DFT results

Cs4CoO4 (I-4) was studied in PBE, where its density equals 4.50 g/cm³ and its cohesive energy equals 3.44 eV/atom.
Within r2SCAN, MnSnAs2 (I-42d) is found to have a volume of 26 Å³/atom.
Within r2SCAN+U, Mn7O8 (Fm-3m) is found to have a net magnetic moment of 0.2 μB/atom.
Within r2SCAN, KLiMnO2 (C2/m) is found to have a largest atomic moment of 3.75 μB, a magnetisation of 0.00 T and a lead of parallel spins over the best other order of -208 meV per magnetic atom.
potassium tetrachloridoferrate(III) (P-1) was studied in r2SCAN+U+rVV10, where its calculated least direct gap equals 2.53 eV.
Within r2SCAN+D3, beta-zirconium chloronitride is found to have a net magnetic moment of 0.0 μB/atom.
Within r2SCAN+rVV10, lithium hexachloroindate (Fmmm) is found to have a formation energy of -1.8 eV/atom.
Within r2SCAN+rVV10, AgBa2GaO4 (P4/mmm) is found to have a density of 6.62 g/cm³, an energy above competing phases of 58 meV/atom and a cohesive energy of 4.96 eV/atom.
Pd9In (C2) was studied in PBE, where its density equals 11.27 g/cm³, its energy above competing phases equals 26 meV/atom, its cohesive energy equals 3.74 eV/atom and its states at Fermi level equals 1.91 per eV per atom.
lead indium tantalate (Fm-3m) was studied in HSE06, where its formation energy equals -1.8 eV/atom.
Ce2Au2ZnGe (Pmc21) was studied in r2SCAN, where its density equals 9.99 g/cm³, its energy above competing phases equals 6 meV/atom, its cohesive energy equals 4.14 eV/atom and its states at Fermi level equals 0.51 per eV per atom.
Y2Cd6O9 (P-31m) was studied in r2SCAN, where its formation energy equals -2.0 eV/atom.
NaLu(CO3)2 (C2/c) was studied in PBE0, where its formation energy equals -2.2 eV/atom.
CoHfN (P4/nmm) was studied in r2SCAN, where its shear modulus equals 148 GPa and its Young's modulus equals 368 GPa.
Within r2SCAN, LaAu2InSi (I4mm) is found to have a density of 10.24 g/cm³, a cohesive energy of 4.21 eV/atom and a states at Fermi level of 0.362 per eV per atom.
Within r2SCAN, Mn(NH3)S (P21/m) is found to have a volume of 14 Å³/atom.
Within r2SCAN, ytterbium oxide chloride (R-3m) (remark: the magnetic order is undecided) is found to have a largest atomic moment of 0.92 μB, a magnetisation of 0.20 T and a lead of parallel spins over the best other order of 0.0 meV per magnetic atom. As measured, it has a saturation moment per atom of 0.5333 μB (layered trigonal R-3m, single crystal, in a saturating field, along c, 1.8 K, vibrating sample magnetometry).
Within r2SCAN+rVV10, LiScSe2 (Fd-3m) is found to have a volume of 20 Å³/atom.
Within r2SCAN, IrZnGa (Fdd2) is found to have a lowest plasma frequency of any direction of 1.52 eV, a highest plasma frequency of any direction of 2.01 eV, a root-mean-square Fermi velocity of 4.00 10⁵ m/s, a resistivity times mean free path of 81.1 10⁻¹⁶ Ω m², a resistivity times mean free path, along the best axis of 80.3 10⁻¹⁶ Ω m² and a resistivity times mean free path, along the worst axis of 82.5 10⁻¹⁶ Ω m².
Within r2SCAN, MnIr3Al2 (P-3m1) is found to have a density of 13.94 g/cm³, a cohesive energy of 6.16 eV/atom and a states at Fermi level of 0.171 per eV per atom.
Within r2SCAN, Ni2SiAs (P21/m) is found to have a net magnetic moment of 0.0 μB/atom.
silicon(IV) oxide (I41/amd) was studied in r2SCAN, where its density equals 1.65 g/cm³, its energy above competing phases equals 21 meV/atom and its cohesive energy equals 6.45 eV/atom. When SiO2 (hexagonal quartz-like) is measured, the density is 2.65 g/cm³. When SiO2 (phase not stated) is measured, the cohesive energy is 1864.9 kJ/mol (standard enthalpy of atomization).
Within PBEsol+DMFT at 600 K, Ca2MnTe3 (P-3m1) (double counting: following, kelvin: 600) is found to have a magnetic ions' share of the states at the poorer edge of the gap by DMFT, taken as 0 if there is no gap or a wide band sets it of 2 %.
Within rev-vdW-DF2, CsMo2Br7 (Fmm2) is found to have a net magnetic moment of 0.0 μB/atom.
dicesium selenide (Cmce) was studied in an optimally tuned hybrid with spin-orbit coupling, where its calculated band gap equals 2.9 eV.
Within r2SCAN+D3, SiH2F2 (P21/c) is found to have a volume of 13 Å³/atom.
Within r2SCAN+rVV10, BaHgF4 (I4/mcm) is found to have a net magnetic moment of 0.0 μB/atom.
V2WB2P2 (P63/mmc) was studied in r2SCAN, where its density equals 7.87 g/cm³, its energy above competing phases equals 10 meV/atom, its cohesive energy equals 5.93 eV/atom and its states at Fermi level equals 0.49 per eV per atom.
Within r2SCAN, CuCo4FeS6 (C222) is found to have a net magnetic moment of 0.0 μB/atom.
Within r2SCAN, BaPb(CN2)2 (R-3m) is found to have a bulk modulus of 57 GPa.
Within r2SCAN, NaV3(BO3)2(CO3)2 (P-1) is found to have a calculated least direct gap of 0.22 eV.
YAg4Si2 (Cmmm) was studied in r2SCAN, where its density equals 7.56 g/cm³, its energy above competing phases equals 25 meV/atom, its cohesive energy equals 3.84 eV/atom and its states at Fermi level equals 0.29 per eV per atom.